Simulation summary

In the lab, Ga3InN4 (alloy, P63mc) shows a band gap of 2.55 eV (film, 105 nm, 295 K, optical transmission). HSE06 gives Ga3InN4 (No. 115) (ε_[100] = +0.75%, uniaxial) a calculated band gap of 2.01 eV.